Simulation summary

1. Sc<sub>2</sub>AlNbO<sub>7</sub> (C2/m), C2/m ordered phase, 0% dissimilar pairs: PBEsol volume per atom 13.1 Å³ per atom
2. C<sub>2</sub>H<sub>2</sub>N<sub>6</sub>O<sub>4</sub> (P2<sub>1</sub>/c), 1.5 GPa: LDA computed lowest direct band-gap energy E<sub>dir</sub> 2.727 eV
3. Ga<sub>2</sub>Al<sub>4</sub>P<sub>5</sub>As (Cm), (001) plane strained biaxially by +3%, remaining dimensions unchanged: r²SCAN directionally averaged hole effective mass (harmonic mean) 0.310 m_0, strain energy 22.60 meV/atom, average in-plane stress (tensile positive) 5.512 GPa
4. BeZnGe<sub>2</sub>N<sub>4</sub> (I-42m): r²SCAN ΔE relative to the I-4 configuration -3.178 meV/atom
5. NiAs-type VS (P6<sub>3</sub>/mmc), 5 GPa: LDA D(E) averaged from about 0.2 eV below to about 0.2 eV above E<sub>F</sub> 0.732 states/eV per atom, average Fermi velocity 3.695 10⁵ m/s
6. Cs<sub>2</sub>KTiF<sub>6</sub> (Fm-3m), (111) plane strained biaxially by -2.25%, remaining dimensions unchanged: PBEsol+DMFT max. long-lived d moment (PM state) 0.979 μ_B, highest instantaneous on-site magnetic moment of the d electrons 1.211 μ_B
7. NbCu<sub>7</sub> (Fm-3m): PBEsol+DMFT max. long-lived d moment (PM state) 1.105 μ_B, highest instantaneous on-site magnetic moment of the d electrons 2.051 μ_B
8. SiGe5N8 (Pm): HSE06 shortest Ge–neighbor distance in the first coordination shell 1.815 Å, maximum first-shell Ge–neighbour separation r<sub>max</sub> 1.863 Å
9. TaNbBiO<sub>7</sub>F (Amm2): rMS-RPBEl volume per atom 13.1 Å³ per atom
10. Ta<sub>2</sub>GaC MAX phase, 8 GPa: r²SCAN lattice parameter a 3.069 Å, c lattice constant 13.45 Å, calculated density 13.44 g/cm^3, mean NN distance 2.313 Å, shortest Ta–neighbor distance in the first coordination shell 2.162 Å, maximum first-shell Ta–neighbour separation r<sub>max</sub> 2.162 Å; vs experiment: Ta2GaC (P63/mmc) at ambient pressure: a = 3.104, c = 13.57 Å (cell quoted from ICSD 617926), density 13.05 g/cm³ (theoretical density from lattice parameters)
11. Fe<sub>3</sub>Pt<sub>2</sub>Ni (C2/m), 9 GPa: HSE12s D(E) averaged from about 0.2 eV below to about 0.2 eV above E<sub>F</sub> 0.349 states/eV per atom, DOS spin polarization near E<sub>F</sub> -39.43 %, largest single-site spin moment (m<sub>max</sub>) 3.511 μ_B
12. Ag2HfWO6 (R3): HSE06+BSE E<sub>b</sub> (lowest direct exciton) 0.598 eV, lowest dipole-allowed exciton energy 3.092 eV, power reflection coefficient at 589 nm 15.62 %, index of refraction n for 589 nm light 2.307